{"compound": "CuGa5Se8", "space_group": "P-42m", "system": "-3.6% uniaxial strain along [110]", "method": "DFT (PBEsol)", "cell volume per atom [Å³ per atom]": 23.0}
{"compound": "beta-LiAl", "method": "DFT (r2SCAN)", "cell volume per atom [Å³ per atom]": 16.1}
{"compound": "Li2PbMgP2O8", "space_group": "P-3", "system": "+0.8% [11-20] uniaxial strain", "method": "DFT (PBE)", "cell volume per atom [Å³ per atom]": 11.2}
{"compound": "Mg2Mn3O8", "space_group": "C2/m", "method": "WC", "cell volume per atom [Å³ per atom]": 10.1}
{"compound": "HfTi3Si4", "space_group": "Pm", "method": "vdW-DF-cx", "cell volume per atom [Å³ per atom]": 15.4}
{"compound": "MgGeTi2O6", "space_group": "R3", "method": "SevenNet-l3i5 (machine-learned potential)", "cell volume per atom [Å³ per atom]": 11.4}
{"compound": "TiMoAl4", "space_group": "Amm2", "method": "PET-OMAD-S (machine-learned potential)", "cell volume per atom [Å³ per atom]": 15.3}
{"compound": "HgS", "space_group": "P63mc", "lab value": "HgS (F-43m): volume 25.05 Å³/atom (diffraction)", "method": "DFT (PBE)", "cell volume per atom [Å³ per atom]": 27.0}
{"compound": "antiperovskite Gd3AlC", "method": "DFT (PBE)", "cell volume per atom [Å³ per atom]": 24.1}
{"compound": "AlB2-type YB2", "system": "-0.75% [1-100] uniaxial strain", "lab value": "unstrained YB2 (P6/mmm): volume 12.12 Å³/atom (diffraction)", "method": "rSCAN", "cell volume per atom [Å³ per atom]": 12.0}
{"compound": "α-CsSnI3", "lab value": "CsSnI3 (Pnma): volume 43.59 Å³/atom (300 K, diffraction)", "method": "vdW-DF", "cell volume per atom [Å³ per atom]": 52.2}
{"compound": "gamma-TiCu", "system": "(100) in-plane biaxial strain of +0.5%", "lab value": "unstrained TiCu (P4/nmm): volume 14.22 Å³/atom (diffraction)", "method": "PET-OMat-S (machine-learned potential)", "cell volume per atom [Å³ per atom]": 14.4}
{"compound": "2H-MoTe2", "lab value": "volume 24.96 Å³/atom (diffraction)", "method": "vdW-DF-cx", "cell volume per atom [Å³ per atom]": 25.5}
{"compound": "CsCl-type NbRu", "lab value": "volume 16.14 Å³/atom (diffraction)", "method": "PET-OMat-S (machine-learned potential)", "cell volume per atom [Å³ per atom]": 16.1}
{"compound": "ordered Sn0.5Ge0.5Se", "space_group": "P4mm", "method": "rVV10", "cell volume per atom [Å³ per atom]": 27.4}
{"compound": "alpha-quartz SiO2", "space_group": "P3221", "system": "+3% [1-100] uniaxial strain", "lab value": "unstrained SiO2 (P3221): volume 12.58 Å³/atom (298 K, diffraction)", "method": "DFT (PBEsol)", "cell volume per atom [Å³ per atom]": 13.2}
{"compound": "SnGeSiSe6", "space_group": "P2", "system": "(100) in-plane biaxial strain of +1.6%", "method": "MACE-MPA-0 (machine-learned potential)", "cell volume per atom [Å³ per atom]": 38.7}
{"compound": "LiBiO2", "space_group": "R-3m", "lab value": "LiBiO2 (Ibam): volume 14.51 Å³/atom (diffraction)", "method": "DFT-LDA", "cell volume per atom [Å³ per atom]": 12.8}
{"compound": "ordered InSe0.5S0.5", "space_group": "P-6m2", "system": "(0001) in-plane biaxial strain of +1%", "method": "PBE+D3(BJ)", "cell volume per atom [Å³ per atom]": 28.0}
{"compound": "Co2HfGa2", "space_group": "I4/mmm", "system": "+1% uniaxial strain along [001]", "method": "DFT (PBEsol)", "cell volume per atom [Å³ per atom]": 14.2}
{"compound": "CdZn5O6", "space_group": "P3m1", "method": "MACE-MPA-0 (machine-learned potential)", "cell volume per atom [Å³ per atom]": 13.1}
{"compound": "GaAlNP", "space_group": "R3m", "system": "at p = 5 GPa", "method": "PET-MAD-S 1.6 (machine-learned potential)", "cell volume per atom [Å³ per atom]": 14.8}
{"compound": "Fe2PdNi", "space_group": "P4/mmm", "system": "(001) in-plane biaxial strain of +3%", "method": "DFT (PBEsol)", "cell volume per atom [Å³ per atom]": 12.4}
{"compound": "TlPbI3", "space_group": "Pm-3m", "lab value": "TlPbI3 (Cmcm): volume 40.81 Å³/atom (diffraction)", "method": "DFT (PBE)", "cell volume per atom [Å³ per atom]": 51.1}